Computed values

According to r²SCAN+SOC, LaPdZn (space group Pnma) (remark: doubtful: it includes the strain energy of another functional's geometry) has an enthalpy of formation of -0.7 eV per atom.
At the PET-OMat-S (machine-learned potential) level, Ni8P (space group I4/mmm) shows a Voigt–Reuss–Hill shear modulus of 59.67 GPa, a VRH Young's modulus of 163.1 GPa, an elastic modulus C11 of 317.4 GPa, an elastic modulus C12 of 108.5 GPa, an elastic modulus C13 of 182.7 GPa and an elastic modulus C33 of 252.8 GPa.
At the HSE12s level, a 2D sheet of PtHf2Se3Te3 (space group Cm) (1-layer) (remark: doubtful: the cells may differ in a second way, such as a distortion that only some of them made, so their differences needn't come from the stated change) shows a computed minimum direct band gap of 0.902 eV.
According to r2SCAN, La4Ag3Au (space group Pm) has a computed electronic band gap of 0.0 eV.
According to LDA, the (010) surface of Co2Sc7Se2 (space group Imm2) (slab thickness = 20.7 Å) has an electronic density of states near the Fermi level (within about 0.2 eV) of 0.965 states/eV per atom.
At the HSE06 level, the (11-20) surface of YMnC2 (space group P63/mmc) (5.0 Å film) (remark: doubtful: the result may have an error that comes from the set-up or the analysis) shows a maximum atom-resolved spin moment of 2.944 μB.
At the r2SCAN level, Y_Pu in plutonium(III) hydride (PuH3) (space group P63/mmc) (1 of 6 replaced) (remark: not the ground state) shows a substitution energy of -0.5 eV.
Experimentally, MgTiO3 (R-3) has a band gap of 3.7 eV (geikielite). According to HLE17, geikielite (magnesium metatitanate) has a computed largest eigenvalue gap in the neighborhood of the Fermi level of 3.682 eV and a computed ε(lowest unoccupied) − ε(highest occupied) of 3.682 eV.
At the HSE06 level, the (100) surface of NiPdP (space group P4/nmm) (slab thickness = 7.1 Å) shows an electronic density of states near the Fermi level (within about 0.2 eV) of 0.321 states/eV per atom.
Measurements on Ba2BiTaO6 (R-3) find a band gap of 3.2 eV (film, 40 nm, optical absorption). According to GW (G0W0@PBEsol), Ga substituting for Bi in Ba2BiTaO6 (space group R-3) (1 in 4) has a computed largest eigenvalue gap in the neighborhood of the Fermi level of 3.185 eV and a computed ε(lowest unoccupied) − ε(highest occupied) of 3.185 eV.
According to HSE06, Zn6MgTe7 (space group R3m) has a computed largest eigenvalue gap in the neighborhood of the Fermi level of 2.344 eV and a computed ε(lowest unoccupied) − ε(highest occupied) of 2.344 eV.
According to PET-OMat-S (machine-learned potential), Sn2AuPdLa (space group P21/m) has an average volume per atom of 24 Å³/atom.
As measured, USb (Fm-3m) has an ordered moment of 2.82 μB (NaCl type, for U, extrapolated to 0 K, neutron diffraction). According to HISS, USb (space group Fm-3m) has an electronic density of states near the Fermi level (within about 0.2 eV) of 0.180 states/eV per atom, a DOS spin polarization near EF of 47.54 % and a maximum atom-resolved spin moment of 2.693 μB.
At the HSE03 level, the (001) surface of Co7Nb2 (space group C2/m) (slab thickness = 17.5 Å) shows a computed electronic band gap of 0.0 eV.
According to r²SCAN+rVV10, the (0001) surface of Ni3Mn (space group P63/mmc) (slab thickness = 6.1 Å) has a maximum atom-resolved spin moment of 3.920 μB.
According to LDA, a (100) film of FeIr2Pt (about 8 Å thick) has an electronic density of states near the Fermi level (within about 0.2 eV) of 1.206 states/eV per atom, a DOS spin polarization near EF of -13.30 % and a maximum atom-resolved spin moment of 3.061 μB.
According to PBEsol, AlTa3Nb2 (space group R-3m) has a computed electronic band gap of 0.0 eV.
At the r2SCAN level, P_As (site 5 of 7) in Ga6InAs7 (space group Cm) (1 of 21 replaced) shows a substitution energy of -0.1 eV.
According to r²SCAN+SOC, W_Ti in L12 Ir3Ti (space group Pm-3m) (1 of 8 replaced) has a substitution energy of 1.3 eV.
According to N12, Sb_Se (4-fold site) in Cd3PbSe2Te2 (space group Cm) (1 of 8 replaced) (remark: doubtful) has a net magnetic moment of the simulation cell (spin only) of 0.332 μB and a maximum atom-resolved spin moment of 0.035 μB.
At the HSE06 level, a neutral Ge-on-Cu antisite (12-fold site) in Ti3Cu4Ge2 (space group P31m) (27-atom cell, from the pure elements) (remark: doubtful: it includes the strain energy of another functional's geometry) shows an E_f of 0.1 eV.
According to r2SCAN, cesium hexachlorostannate(IV) (Cs2SnCl6) (space group P-3m1) has an enthalpy of formation of -1.8 eV per atom.
At the r²SCAN+D3(BJ) level, InSbS3 (space group Cm) shows a cell length a of 6.671 Å, a cell parameter along the b axis of 3.850 Å, a c lattice constant of 9.108 Å, a crystal density of 4.724 g/cm3, a nearest-neighbor distance averaged over all atoms of 2.626 Å and an average nearest-neighbor distance around S (CN = 3) of 2.656 Å.
According to MACE-MPA-0+D3(BJ) (machine-learned potential), neutral V_In in InAgBaP2 (space group C2/m) (vs. pure elements, 30 atoms/cell) has an E_f of 1.5 eV.